crystal; space group; case; method; remark; result; experimental value
CsK₂Ag₃C₆ (cesium potassium silver carbide); C2/m, #12; -; MACE-MPA-0 (machine-learned potential); without LO-TO splitting; top zone-centre optical mode 1919 1/cm; -
wolframite InTaO4; P2/c; -; DFT-r2SCAN; -; average volume per atom 12.2 Å³/atom; volume 11.98 Å³/atom (diffraction)
CaMnRuSi2; I-4m2; spins 120° spiral; DFT-r2SCAN; doubtful; E − E(FM start) 149.4 meV per Mn atom; -
Li-Ta-Ir-Al compound LiTaIrAl; F4̄3m, #216; -; optB86b-vdW; -; average volume per atom 14.5 Å³/atom; -